{"formula": "InGa3Al2As2Sb4", "sg": "#5", "xc": "MACE-MPA-0 (machine-learned potential)", "modulus of rigidity (Hill average) [GPa]": 15.81, "Young's modulus E in the Hill approximation [GPa]": 42.74, "maximum zone-centre phonon frequency ω_max of the modelled cell [1/cm]": 227.6, "Voigt-Reuss-Hill Poisson ratio ν_VRH": 0.351, "longitudinal sound velocity vl (polycrystalline) [km/s]": 3.373, "polycrystalline transverse sound velocity [km/s]": 1.615}
{"formula": "PtCo2NiAl4", "sg": "#123", "xc": "SevenNet-l3i5 (machine-learned potential)", "modulus of rigidity (Hill average) [GPa]": 50.44, "Young's modulus E in the Hill approximation [GPa]": 138.4, "elastic stiffness c11 [GPa]": 219.3, "elastic stiffness c12 [GPa]": 153.3, "elastic stiffness c13 [GPa]": 164.7, "elastic stiffness c33 [GPa]": 217.8}
{"formula": "Sr2NF (strontium nitride fluoride)", "sg": "#166", "xc": "PET-MAD-S 1.6 (machine-learned potential)", "modulus of rigidity (Hill average) [GPa]": 41.45, "Young's modulus E in the Hill approximation [GPa]": 100.2, "elastic stiffness c11 [GPa]": 121.6, "elastic stiffness c12 [GPa]": 32.41, "elastic stiffness c13 [GPa]": 25.45, "elastic stiffness c33 [GPa]": 107.4}
{"formula": "tausonite (strontium titanium trioxide)", "expt.": "shear modulus = 116.8 GPa, Young's modulus = 285 GPa, C11 = 318 GPa (cubic, single crystal, 298 K), C12 = 102 GPa (cubic perovskite, single crystal, 300 K, resonant ultrasound spectroscopy), C44 = 122 GPa (cubic perovskite, single crystal, 300 K, resonant ultrasound spectroscopy)", "xc": "PBEsol+U", "modulus of rigidity (Hill average) [GPa]": 117.5, "Young's modulus E in the Hill approximation [GPa]": 288.2, "elastic stiffness c11 [GPa]": 339.3, "elastic stiffness c12 [GPa]": 94.03, "elastic stiffness c44 [GPa]": 114.1}
{"formula": "Cd2ZnHgTe4", "sg": "#8", "xc": "Stillinger-Weber (force field)", "modulus of rigidity (Hill average) [GPa]": 18.64, "Young's modulus E in the Hill approximation [GPa]": 49.15, "maximum zone-centre phonon frequency ω_max of the modelled cell [1/cm]": 255.6, "enthalpy of mixing ΔH_mix from the Cm end members CdHgTe2 and CdZnTe2 [meV per atom]": 3.212, "Voigt-Reuss-Hill Poisson ratio ν_VRH": 0.318, "longitudinal sound velocity vl (polycrystalline) [km/s]": 3.304}
{"formula": "diamond cubic elemental silicon", "sg": "#227", "expt.": "shear modulus = 66.2 GPa, Young's modulus = 165 GPa (single crystal, whisker), C11 = 165.7 GPa (cubic, single crystal), C12 = 63.9 GPa (diamond, single crystal, pure), C44 = 79.6 GPa (single crystal, 298 K, adiabatic), Poisson's ratio = 0.28 (cubic)", "xc": "LDA", "modulus of rigidity (Hill average) [GPa]": 65.77, "Young's modulus E in the Hill approximation [GPa]": 160.9, "elastic stiffness c11 [GPa]": 163.9, "elastic stiffness c12 [GPa]": 63.17, "elastic stiffness c44 [GPa]": 78.66, "Voigt-Reuss-Hill Poisson ratio ν_VRH": 0.223}
{"formula": "NiAuCu2In2", "sg": "#156", "xc": "MACE-MPA-0 (machine-learned potential)", "modulus of rigidity (Hill average) [GPa]": 22.83, "Young's modulus E in the Hill approximation [GPa]": 64.10, "elastic stiffness c11 [GPa]": 165.7, "elastic stiffness c12 [GPa]": 94.85, "elastic stiffness c13 [GPa]": 72.56, "elastic stiffness c33 [GPa]": 188.3}
{"formula": "CdHg4Se4Te", "sg": "#44", "xc": "PET-MAD-S 1.6+D3(BJ) (machine-learned potential)", "modulus of rigidity (Hill average) [GPa]": 12.56, "Young's modulus E in the Hill approximation [GPa]": 34.59}
{"formula": "Li4HfZrO6", "sg": "C2", "xc": "MACE-MPA-0 (machine-learned potential)", "modulus of rigidity (Hill average) [GPa]": 65.26, "Young's modulus E in the Hill approximation [GPa]": 162.0, "maximum zone-centre phonon frequency ω_max of the modelled cell [1/cm]": 696.1, "enthalpy of mixing ΔH_mix from the C2/c end members Li2ZrO3 and Li2HfO3 [meV per atom]": 0.044, "Voigt-Reuss-Hill Poisson ratio ν_VRH": 0.241, "longitudinal sound velocity vl (polycrystalline) [km/s]": 6.019}
{"formula": "TaMo3CN3", "sg": "#156", "xc": "PET-OMat-S (machine-learned potential)", "modulus of rigidity (Hill average) [GPa]": 208.0, "Young's modulus E in the Hill approximation [GPa]": 519.6, "elastic stiffness c11 [GPa]": 576.9, "elastic stiffness c12 [GPa]": 210.7, "elastic stiffness c13 [GPa]": 203.8, "elastic stiffness c33 [GPa]": 727.8}
{"formula": "InGaNSb", "sg": "#156", "xc": "MACE-MPA-0 (machine-learned potential)", "modulus of rigidity (Hill average) [GPa]": 19.99, "Young's modulus E in the Hill approximation [GPa]": 53.54, "elastic stiffness c11 [GPa]": 73.89, "elastic stiffness c12 [GPa]": 41.32, "elastic stiffness c13 [GPa]": 40.68, "elastic stiffness c33 [GPa]": 113.6}
{"formula": "Mo3Co3Ge2Si2", "sg": "#6", "xc": "PET-OMat-S (machine-learned potential)", "modulus of rigidity (Hill average) [GPa]": 64.53, "Young's modulus E in the Hill approximation [GPa]": 173.7, "Voigt-Reuss-Hill Poisson ratio ν_VRH": 0.346, "longitudinal sound velocity vl (polycrystalline) [km/s]": 5.915, "polycrystalline transverse sound velocity [km/s]": 2.872, "Debye temperature (elastic) [K]": 397.4}
{"formula": "Ti2Nb2CoRu3", "sg": "#69", "xc": "MACE-MPA-0 (machine-learned potential)", "modulus of rigidity (Hill average) [GPa]": 48.17, "Young's modulus E in the Hill approximation [GPa]": 133.9, "maximum zone-centre phonon frequency ω_max of the modelled cell [1/cm]": 239.1}
{"formula": "Ag2NiSn", "sg": "#31", "xc": "PET-OMat-S (machine-learned potential)", "modulus of rigidity (Hill average) [GPa]": 18.97, "Young's modulus E in the Hill approximation [GPa]": 53.44, "Voigt-Reuss-Hill Poisson ratio ν_VRH": 0.409, "longitudinal sound velocity vl (polycrystalline) [km/s]": 3.579, "polycrystalline transverse sound velocity [km/s]": 1.406, "Debye temperature (elastic) [K]": 184.5}
{"formula": "Fe2Pt3Ni3", "sg": "#25", "xc": "PET-OMat-S (machine-learned potential)", "modulus of rigidity (Hill average) [GPa]": 85.15, "Young's modulus E in the Hill approximation [GPa]": 213.4, "Voigt-Reuss-Hill Poisson ratio ν_VRH": 0.253}
{"formula": "Al3GaSbAs3", "sg": "#160", "xc": "PET-OMat-S (machine-learned potential)", "modulus of rigidity (Hill average) [GPa]": 36.14, "Young's modulus E in the Hill approximation [GPa]": 90.12, "maximum zone-centre phonon frequency ω_max of the modelled cell [1/cm]": 357.4, "enthalpy of mixing ΔH_mix from the P-43m end members Al4SbAs3 and Ga4SbAs3 [meV per atom]": 0.727, "Voigt-Reuss-Hill Poisson ratio ν_VRH": 0.247, "estimated Vickers hardness (empirical correlation) [GPa]": 5.457}
{"formula": "Hf3Ta2C5", "sg": "#71", "xc": "PET-OMat-S (machine-learned potential)", "modulus of rigidity (Hill average) [GPa]": 185.7, "Young's modulus E in the Hill approximation [GPa]": 450.2}
{"formula": "Ca2SeS", "sg": "#123", "xc": "PBE", "modulus of rigidity (Hill average) [GPa]": 35.35, "Young's modulus E in the Hill approximation [GPa]": 86.46, "Voigt-Reuss-Hill Poisson ratio ν_VRH": 0.223, "longitudinal sound velocity vl (polycrystalline) [km/s]": 5.586, "polycrystalline transverse sound velocity [km/s]": 3.336, "Debye temperature (elastic) [K]": 376.0}
{"formula": "HfTiN2", "sg": "C2/m", "xc": "PET-MAD-S 1.6 (machine-learned potential)", "modulus of rigidity (Hill average) [GPa]": 141.3, "Young's modulus E in the Hill approximation [GPa]": 351.9, "Voigt-Reuss-Hill Poisson ratio ν_VRH": 0.245, "longitudinal sound velocity vl (polycrystalline) [km/s]": 6.505, "polycrystalline transverse sound velocity [km/s]": 3.781, "Debye temperature (elastic) [K]": 567.1}
{"formula": "MgCdSn2O6", "sg": "#146", "xc": "SevenNet-l3i5 (machine-learned potential)", "modulus of rigidity (Hill average) [GPa]": 54.87, "Young's modulus E in the Hill approximation [GPa]": 144.6, "elastic stiffness c11 [GPa]": 250.4, "elastic stiffness c12 [GPa]": 121.2, "elastic stiffness c13 [GPa]": 75.26, "elastic stiffness c33 [GPa]": 176.4}
{"formula": "Al3InP2AsSb", "sg": "#6", "xc": "PET-OMat-S+D3(BJ) (machine-learned potential)", "modulus of rigidity (Hill average) [GPa]": 34.27, "Young's modulus E in the Hill approximation [GPa]": 87.81, "maximum zone-centre phonon frequency ω_max of the modelled cell [1/cm]": 425.1, "enthalpy of mixing ΔH_mix from the Pm end members In4P2AsSb and Al4P2AsSb [meV per atom]": 8.892, "Voigt-Reuss-Hill Poisson ratio ν_VRH": 0.281, "estimated Vickers hardness (empirical correlation) [GPa]": 5.174}
{"formula": "Li2TaNbO6", "sg": "#148", "xc": "MACE-MPA-0+D3(BJ) (machine-learned potential)", "modulus of rigidity (Hill average) [GPa]": 96.51, "Young's modulus E in the Hill approximation [GPa]": 237.5, "elastic stiffness c11 [GPa]": 275.2, "elastic stiffness c12 [GPa]": 61.59, "elastic stiffness c13 [GPa]": 98.95, "elastic stiffness c33 [GPa]": 253.2}
{"formula": "Te3MoO12", "sg": "#123", "xc": "MACE-MPA-0 (machine-learned potential)", "modulus of rigidity (Hill average) [GPa]": 98.23, "Young's modulus E in the Hill approximation [GPa]": 242.5, "elastic stiffness c11 [GPa]": 433.0, "elastic stiffness c12 [GPa]": 17.46, "elastic stiffness c13 [GPa]": 10.27, "elastic stiffness c33 [GPa]": 428.7}
{"formula": "rock-salt zinc monoxide", "expt.": "ZnO (P63mc): shear modulus = 47 GPa, Poisson's ratio = 0.34; ZnO (hexagonal, P63mc): Young's modulus = 122 GPa (293 K, polycrystal average from single-crystal data)", "xc": "PET-OMat-S (machine-learned potential)", "modulus of rigidity (Hill average) [GPa]": 56.66, "Young's modulus E in the Hill approximation [GPa]": 152.1, "elastic stiffness c11 [GPa]": 206.1, "elastic stiffness c12 [GPa]": 137.2, "elastic stiffness c44 [GPa]": 79.07, "Voigt-Reuss-Hill Poisson ratio ν_VRH": 0.342}